Q: What does HSE06 give for cubic perovskite CsCaCl3 in #221?
A: The volume is 32.2 Å³/atom.

Task: estimate the vdW-DF3-opt2 result for L12 CrPt3 in Pm-3m.
Answer: volume 14.7 Å³/atom
Experiment gives it a volume of 14.52 Å³/atom (diffraction).

Q: What does LAK give for KPb2Cl5 in #14?
A: The volume is 28.5 Å³/atom.
In the lab, KPb2Cl5 (P21/c) shows a volume of 27.44 Å³/atom (diffraction).

Task: estimate the r²SCAN0 result for FeV2O4 in Fd-3m.
Answer: volume 10.8 Å³/atom
Experimentally, it has a volume of 10.79 Å³/atom (diffraction).

Task: estimate the HSE06+D3 result for antifluorite Li2Te in Fm-3m.
Answer: volume 20.7 Å³/atom
When Li2Te (Fm-3m) is measured, the volume is 22.93 Å³/atom (diffraction).

Q: What does vdW-DF3-opt2 give for tetragonal U3Si?
A: The volume is 19.0 Å³/atom.
Experimentally, it has a volume of 19.77 Å³/atom (diffraction).

Task: estimate the r²SCAN0 result for NaSi3BO8 in P-1.
Answer: volume 11.2 Å³/atom
In experiments on it, the volume is 11.33 Å³/atom (diffraction).

Q: What does r2SCAN give for Be2C in Fm-3m?
A: The volume is 6.7 Å³/atom.
In experiments on it, the volume is 6.77 Å³/atom (diffraction).

Task: estimate the B3LYP result for FeBr2 in #164 (remark: it relaxed far from the starting structure).
Answer: volume 38.7 Å³/atom
When it is measured, the volume is 25.63 Å³/atom (293 K, diffraction).

Task: estimate the BEEF-vdW result for α-MnS in Fm-3m.
Answer: volume 17.7 Å³/atom
Experiment gives it a volume of 17.82 Å³/atom (diffraction).

Q: What does PBE0 give for pyrite-type PtSb2 in Pa-3?
A: The volume is 22.5 Å³/atom.
In experiments on PtSb2 (Pa-3), the volume is 22.28 Å³/atom (diffraction).

Q: What does LDA give for tiemannite (HgSe)?
A: The volume is 27.9 Å³/atom.
In experiments on it, the volume is 27.98 Å³/atom (diffraction).